As measured, Mg0.5Zn0.5O (alloy) has a band gap of 4.5 eV (film, metastable solid solution). ordered Mg$_{0.5}$Zn$_{0.5}$O (space group P3m1) was studied in HSE06+D3(BJ), where its calculated band gap equals 3.53 eV.
When undoped SrTiO3 (Pm-3m) is measured, the band gap is 3.2 eV (bulk). The point defect N$_{O}$ (site 2 of 2) in SrTiO$_3$ (strontium titanate) (space group P4/mmm) (doped with 5.56% nitrogen and biaxially strained by +1% in the (001) plane) was studied in GGA-PBE, where its calculated largest eigenvalue gap in the neighborhood of the Fermi level equals 1.041 eV and its calculated E$_{gap}$ (HOMO-LUMO) equals 0.303 eV.
Within GGA-PBE, the point defect Fe$_{V}$ in VO (vanadium monoxide) (space group I4/mmm) (1 out of 16) is found to have a unit cell dimension a of 3.044 Å, a lattice constant c of 4.256 Å, a mean distance between the dopant and its 6 nearest neighbours of 2.193 Å and a lattice volume change on a per-atom basis of 0.718 %.
Experimentally, HfO2 (P21/c) has a volume of 11.53 Å³/atom (diffraction). Within GGA-PBE, HfO$_2$ (hafnium oxide) (space group P4$_2$/nmc) is found to have a volume of 11.3 A^3/atom.
Mn1 O3 V1 (space group R3c) was studied in GGA-PBEsol (remark: doubtful: two programs disagree under PBEsol), where its density of electronic states g(E) within roughly 0.4 eV on either side of the Fermi level equals 0.702 states/eV per atom.
Within r²SCAN, a sheet of Tl2O (space group R-3m) (1 layer) is found to have an effective mass of electrons of 0.13 m0.
Within LDA, a (11-20) slab of Na1 Sb1 Te2 (space group R-3m) (6.5 Å slab) (remark: doubtful: it includes the strain energy of another functional's geometry) is found to have a surface energy γ of 0.57 J/m².
Within HSE06@PBE, a sheet of S1 Se1 Sn1 (space group P2$_1$/m) (1-layer slab) is found to have an E$_{vac}$ − E$_{VBM}$ of 6.64 eV.
In the lab, SiO2 (phase not stated) shows a mean surface energy of 0.287 J/m². Within GGA-PBEsol, a (110) slab of stishovite (silica) (14.8 Å slab) is found to have a surface energy γ of 1.40 J/m².
Within GGA-PBE, a (010) slab of Ge1 Si5 (space group Imm2) (H-terminated 11.7 Å slab) is found to have an E$_{vac}$ − E$_{VBM}$ of 4.59 eV.
Measurements on CdO (Fm-3m) find a mean surface energy of 0.5 J/m² (rough surface enthalpy from heat of dissolution of powder, heat of solution calorimetry). Within r2SCAN+D3(BJ), a (001) slab of monteponite (cadmium oxide) (9.4 Å slab) (remark: doubtful: it includes the strain energy of another functional's geometry) is found to have a surface energy γ of 0.98 J/m².
The point defect Sb$_{Ge}$ in a sheet of Al2 Ge1 I2 (1 out of 7) was studied in GGA-PBE, where its WF equals 4.62 eV.
The point defect v$_{O}^{0}$ (site 2 of 2) in Cu2 In1 O4 Sc1 (space group P-3m1) (32 atoms per supercell) was studied in GGA-PBEsol, where its maximum host-atom displacement Δr$_{max}$ equals 0.321 Å.
Within GGA-PBEsol, the point defect C$_{Si}^{0}$ in C2 Si1 Ti3 (space group P6$_3$/mmc) (48 atoms per supercell) is found to have a density of electronic states g(E) within roughly 0.4 eV on either side of the Fermi level of 0.316 states/eV per atom.
A (11-20) slab of AgInS$_2$ (silver indium sulfide) (space group P3m1) (4.1 Å slab) was studied in LDA, where its electron affinity χ equals 4.17 eV.
Within AM05, a (11-20) slab of C1 Cr2 O1 (space group P-6m2) (4.1 Å slab) (remark: doubtful) is found to have a density of electronic states g(E) within roughly 0.2 eV on either side of the Fermi level of 0.978 states/eV per atom.